r2SCAN run on orthorhombic bismuth tantalate finished: calculated band gap = 3.49 eV [lab value: BiTaO4 (phase not stated): band gap 2.6 eV]
r2SCAN run on Fe4Ni3 (I4/mmm), -3.6% uniaxial strain along [001] finished: mean transverse strain = 1.471 %
HSE06 run on tetramanganese nitride (Pm-3m) (remark: doubtful: it includes the strain energy of another functional's geometry) finished: formation energy = 0.66 eV/atom [lab value: formation enthalpy -30.3 kcal/mol (ε, 298.15 K, combustion calorimetry)]
r2SCAN run on Zr5NiZn4 (P4/mmm) (remark: doubtful: the average over energy may be far from the value at the Fermi level itself, and can even change the other way) finished: density of states within about 0.2 eV of the Fermi level = 0.727 states/eV per atom
LDA run on Sr2PtNiO6 (R-3) (remark: doubtful: it includes the strain energy of another functional's geometry) finished: formation energy = -1.90 eV/atom
MACE-MPA-0+D3(BJ) (machine-learned potential) run on La2Ti2O5Se2 (I4/mmm) finished: volume = 16.6 Å³/atom
r2SCAN run on Ca2Ga2O5 (Ima2), (001) in-plane biaxial strain of +2%, no out-of-plane cell relaxation (remark: doubtful) finished: hole mass (harmonic mean over directions) = 1.076 m_e
PBEsol run on B19 TiAu (Pmma), at 7.5 GPa finished: lattice constant a = 4.550 Å, lattice constant b = 2.795 Å, lattice constant c = 4.881 Å, density = 13.10 g/cm³, mean distance to the nearest neighbour = 2.758 Å, shortest distance from Ti to its first shell of neighbours = 2.758 Å [lab value: TiAu (orthorhombic Pmma): a = 4.622, b = 2.914, c = 4.897 Å (5 K, neutron powder diffraction, on the paper's own axes)]
PBEsol run on BeHg2Te3 (Cmc2_1) (remark: doubtful: two programs disagree under PBEsol) finished: extinction coefficient at 589 nm = 1.451
PBEsol run on MnNi3Te2Se2 (Cmm2) finished: formation energy = -0.26 eV/atom
PET-OMAD-S (machine-learned potential) run on B6As5Sb (Cm) finished: bulk modulus = 127 GPa
LDA run on ordered Sc2Sn0.5Ge0.5Se (P2/m) finished: density of states within about 0.2 eV of the Fermi level = 0.321 states/eV per atom
rVV10 run on C12H8AgN5O3 (C2) finished: volume = 10.8 Å³/atom [lab value: volume 11.46 Å³/atom (293 K, diffraction)]
HSE06 run on SiGe4C3 (I-42m), +3% isotropic strain within the (100) plane finished: lattice constant c = 9.866 Å, density = 5.074 g/cm³, mean distance to the nearest neighbour = 2.072 Å, shortest distance from Ge to its first shell of neighbours = 2.029 Å, longest distance from Ge to its first shell of neighbours = 2.303 Å, strain normal to the (100) plane = -2.044 %
PBEsol run on La2MnPt3As4 (P-4m2), spins alternating (001) planes finished: volume = 19.2 Å³/atom
PBEsol+D3(BJ) run on CaK2Se2 (P-3m1), -0.8% isotropic strain within the (10-10) plane finished: electron effective mass = 0.24 m_e